Calculated properties

Ag1 Pd5 Sn3 (No. 193)
functional: PBEsol
bulk modulus: 154 GPa

Be2 Cd5 S4 Te4 Zn1 (No. 8)
functional: PET-OMAD-S+D3(BJ) (machine-learned potential)
bulk modulus: 59 GPa

Al1 Ga4 In1 Sb6 (No. 8)
functional: PBEsol
bulk modulus: 51 GPa

K2LiRhH6 (Fm-3m)
functional: PBEsol
bulk modulus: 34 GPa

Ge1 Sn4 Te5 (No. 166)
functional: PET-MAD-S 1.6 (machine-learned potential)
bulk modulus: 39 GPa
lab value: Sn0.8Ge0.2Te (alloy, Fm-3m): bulk modulus 36.89 GPa (diamond-anvil synchrotron X-ray diffraction at room temperature)

Al2 B6 Mg1 (No. 191)
functional: SevenNet-l3i5 (machine-learned potential)
bulk modulus: 175 GPa

Cu2 La1 Ni1 (No. 2)
functional: PBEsol
bulk modulus: 98 GPa

Ca1 Mg3 Zn1 (No. 11)
functional: MACE-MPA-0 (machine-learned potential)
bulk modulus: 33 GPa

Al1 Co2 Cu1 Pt4 (No. 8)
functional: PET-OMat-S (machine-learned potential)
bulk modulus: 187 GPa

S1 Te1 (No. 5)
functional: LDA
remark: doubtful: it relaxed to a cell whose proportions differ from the given one's by over 8%
bulk modulus: 34 GPa

Pb4 S1 Se3 (No. 11)
functional: PBEsol
bulk modulus: 55 GPa

Ru5 Si1 Ti4 (No. 123)
functional: PET-OMAD-S (machine-learned potential)
bulk modulus: 220 GPa

Ge5Si (C2/m)
functional: PET-OMAD-S (machine-learned potential)
bulk modulus: 68 GPa

Co4 Fe4 Ni4 Pd1 Pt3 (No. 12)
functional: PET-OMat-S (machine-learned potential)
bulk modulus: 166 GPa

Cr1 Mo4 Nb1 (No. 123)
functional: MACE-MPA-0 (machine-learned potential)
bulk modulus: 291 GPa

Al1 Si2 Sr1 (No. 164)
functional: HSE06
bulk modulus: 60 GPa

Fe1 Mo1 Ni1 Rh1 (No. 119)
functional: PET-OMat-S (machine-learned potential)
bulk modulus: 206 GPa

Co12 Ga1 Ge2 Nb8 Si1 (No. 156)
functional: PET-OMat-S (machine-learned potential)
bulk modulus: 193 GPa

Al4 Ca2 In1 Pt3 (No. 115)
functional: HSE06
bulk modulus: 97 GPa

LiCd2GaSe2S2 (Fmm2)
functional: PBEsol
bulk modulus: 48 GPa

Al3 Ti5 (No. 69)
functional: EAM (force field)
bulk modulus: 81 GPa

Al3 In2 N8 Y3 (No. 10)
functional: PBEsol
bulk modulus: 169 GPa

Pt4 Si4 Ti2 Zr1 (No. 44)
functional: PBEsol
bulk modulus: 200 GPa

Ca1 Mg6 Y2 (No. 191)
functional: MACE-MPA-0 (machine-learned potential)
bulk modulus: 33 GPa

K1 O6 Ru1 Te1 (No. 149)
functional: PBEsol
remark: not the ground state
bulk modulus: 54 GPa

ScAsO4 (Cmcm)
functional: r2SCAN
bulk modulus: 86 GPa

In2 N1 O1 Y6 (No. 225)
functional: SevenNet-l3i5 (machine-learned potential)
bulk modulus: 84 GPa

Bi1 Cl2 Sb1 Se2 (No. 6)
functional: MACE-MPA-0+D3(BJ) (machine-learned potential)
bulk modulus: 16 GPa

Ba2AgSbO6 (I4/m)
functional: PBEsol+D3(BJ)
bulk modulus: 122 GPa

Ni6TiSi3Ge (Amm2)
functional: MACE-MPA-0 (machine-learned potential)
bulk modulus: 165 GPa

Au1 Pt1 Sc1 (No. 107)
functional: PBEsol
bulk modulus: 154 GPa

Ga1 Mg2 Ru1 (No. 194)
functional: PBEsol
bulk modulus: 92 GPa